crystal, space group, case, method, remark, result, expt.
Sc3S4 (scandium sulfide), I4/mmm, +0.8% biaxial strain in the (100) plane, hybrid DFT (HSE06), -, volume per atom 19.8 Å³/atom, -
tantalum disulfide, R-3m, -2.4% biaxial strain in the (0001) plane, r2SCAN+rVV10, -, volume per atom 19.1 Å³/atom, unstrained TaS2 (Fmm2): volume = 35.06 Å³/atom (diffraction)
CsCo2P2, I4/mmm, "+1.6% uniaxial strain along [001], other dimensions held", PET-OMat-S (machine-learned potential), without LO-TO splitting, ω_max(Γ) 375 cm⁻¹, -
ordered In0.2Ga0.8N, R3m, -, vdW-DF3-opt2, doubtful: it includes the strain energy of another functional's geometry, enthalpy of formation -0.42 eV per atom, -
bismuth disulfide, C2/c, -, vdW-DF3-opt1, -, volume per atom 24.7 Å³/atom, -
K2MgGeO4, I-4, -, r2SCAN+D3(BJ), -, "wavenumber of the lowest-lying optical phonon at the Brillouin zone centre (negative if imaginary) 100.4 cm⁻¹; ⟨ε∞⟩ 2.674; n_avg (long-wavelength limit, mean over directions) 1.635; birefringence n∥ − n⊥ relative to the optic axis -0.013", -
Pd3Cu2Ge, Cmmm, -3% uniaxial strain along [010], hybrid DFT (HSE06), without LO-TO splitting, ω_max(Γ) 216 cm⁻¹, -
Zn2Ga2O5 (zinc gallium oxide), R3m, +3% biaxial strain in the (10-10) plane, hybrid DFT (HSE06), -, volume per atom 11.2 Å³/atom, -
ScPt2Ga4 intermetallic, R-3m, -, r2SCAN+SOC, -, volume per atom 16.5 Å³/atom, -
NaCd2GaS4 (sodium cadmium gallium sulfide), I-42m, -, PET-MAD-S 1.6 (machine-learned potential), -, bulk modulus B 49 GPa, -
CaAlBiO (calcium aluminum bismuth oxide), P6_3mc, -, DFT (r2SCAN), -, theoretical min. direct gap 1.219 eV, -
VTi2Se6 (vanadium titanium selenide), R-3, -, r2SCAN+D3(BJ), -, magnetic moment per atom 0.13 μB/atom, -
ordered Sn0.5Ge0.5Se0.5Te0.5, P4mm, at 1.5 GPa, DFT (LDA), -, volume per atom 25.4 Å³/atom, -
CsK2Ag3C6 (cesium potassium silver carbide), C2/m, -, DFT (r2SCAN), -, mean interatomic distance between cesium and its 8 nearest neighbouring atoms 3.306 angstrom; mean interatomic distance between potassium and its 8 nearest neighbouring atoms 3.181 angstrom, -
LiAlS2, R-3m, -, r2SCAN+D4, -, theoretical min. direct gap 2.937 eV, -
CaPb4Se2S3, C2/m, -, DFT-PBEsol, doubtful, effective mass of electrons 0.22 m₀, -
Sr3ZnO4 (strontium zinc oxide), Cmmm, -, MACE-MPA-0 (machine-learned potential), -, wavenumber of the lowest-lying optical phonon at the Brillouin zone centre (negative if imaginary) -91.67 cm⁻¹, -
Ag2InGaGeO6, C2, -, SCAN, -, enthalpy of formation -1.41 eV per atom, -
bismuth selenobromide, P6_3mc, +1.5% biaxial strain in the (0001) plane, PET-MAD-S 1.6+D3(BJ) (machine-learned potential), -, strain energy Es 2.490 meV/atom; average in-plane stress (tensile positive) 0.833 GPa, -
MoPAs, Cmc2_1, -, DFT-PBEsol, -, electronic DOS in a window of about ±0.2 eV centered on the Fermi energy 0.173 states/eV per atom, -
InGa2Al3N6 (indium gallium aluminum nitride), P3m1, -, vdW-DF3-opt2, -, enthalpy of formation -0.94 eV per atom, -
zinc-blende mercury selenide, -, -1% uniaxial strain along [111], MACE-MPA-0 (machine-learned potential), without LO-TO splitting, ω_max(Γ) 106 cm⁻¹, unstrained HgSe (F-43m): highest zone-centre phonon = 132 cm⁻¹ (far-infrared reflectivity)
HfPb3O8 (hafnium lead oxide), Immm, -, r2SCAN+rVV10, doubtful: the cell and its end members may not have kept one structure, "energy of mixing ΔE_mix (reference states: PbO2 and HfO2, both in space group P42/mnm) 19.07 meV/atom", -
In4Al3As2Sb5, R3m, +2% uniaxial strain along [0001], DFT (r2SCAN), -, unit-cell parameter a 4.407 angstrom; c lattice constant 77.63 angstrom; ρ_calc 4.956 g/cm3; average nearest-neighbor distance 2.683 angstrom; minimum first-shell coordination distance d_min of As 2.495 angstrom; longest As bond length in the first coordination shell 2.692 angstrom, -